Computed values

Compound  Space group  System  experiment  Functional  Remark  Result
HfSTe  -  freestanding sheet  -  DFT (PBE)  doubtful  E_vac − EF 4.69 eV
VAlCSi  R3m  -  -  DFT (PBE)  -  density of states within about 0.2 eV of the Fermi energy 0.408 states/eV per atom; ⟨vF⟩ 4.066 10⁵ m/s
rhombohedral perovskite cesium trichlorogermanate  -  +1.5% uniaxial strain along [1-100]  -  GW (G0W0@LDA)  -  computed minimum vertical band gap 3.775 eV
Yb (ytterbium)  Fm3̄m  -  a = 5.48 Å (ccp, 298 K), density 6.97 g/cm³ (fcc, 293 K, X-ray diffraction)  DFT (PBEsol)  doubtful  unit-cell parameter a 5.285 Å; mass density 7.785 g cm⁻³; mean NN distance 3.737 Å
TiSiO4  Pnc2  -1% biaxial strain in the (001) plane  -  r2SCAN meta-GGA  -  harmonic average of the effective mass of holes over crystal directions 1.596 mₑ
In5GaN6  P3m1  -3% uniaxial strain along [11-20]  -  DFT (PBEsol)  -  computed band-gap energy 0.00 eV
orthorhombic ZnSiN2  Pna21  +2% biaxial strain in the (010) plane  ZnSiN2 (Pna21): refractive index 2.179 (film, at 676.4 nm, in the basal plane, TE min guided mode, assumed to be n_x)  DFT (PBE)  -  softest optical mode frequency at q = 0 (negative if unstable) 136.7 cm-1; relative permittivity εr (electronic contribution, averaged over directions) 5.228; mean long-wavelength refractive index 2.286
TlHF₂  P4/mmm  -  -  PET-MAD-S 1.6 (machine-learned potential)  -  softest optical mode frequency at q = 0 (negative if unstable) -53.67 cm-1
layered LiNiO2  R-3m  +3.6% biaxial strain in the (0001) plane, other dimensions held  -  SevenNet-0 (machine-learned potential)  -  E_strained − E_unstrained 19.37 meV per atom; average in-plane stress (σxx + σyy)/2 (tensile > 0) 9.622 GPa
TiPtSiGe  Pmn2₁  +3% uniaxial strain along [100], other dimensions held  -  PET-OMat-S (machine-learned potential)  -  E_strained − E_unstrained 6.783 meV per atom; longitudinal stress in uniaxial tension (+) or compression (−) 4.368 GPa
Pd (palladium)  -  -  shear modulus 44.1 GPa (polycrystal, 293 K), Young's modulus 121 GPa (fcc, 293 K, dynamic), C11 224 GPa (single crystal, 298 K), C12 176.04 GPa (single crystal, 300 K), C44 71.2 GPa (0 K, adiabatic), Poisson's ratio 0.385 (fcc)  GFN1-xTB (tight binding)  -  polycrystalline shear modulus in the Voigt-Reuss-Hill approximation 8.47 GPa; VRH-averaged elastic modulus E 24.94 GPa; c11 151.0 GPa; c12 148.5 GPa; c44 22.56 GPa; polycrystalline Poisson's ratio ν (Hill average) 0.472
YNbO₄ (yttrium orthoniobate)  P4̄m2  at 4 GPa  YNbO4 (C2/c) at ambient pressure: band gap 4.1 eV (powder, absorption edge and luminescence excitation)  DFT (PBE)  -  computed minimum vertical band gap 2.131 eV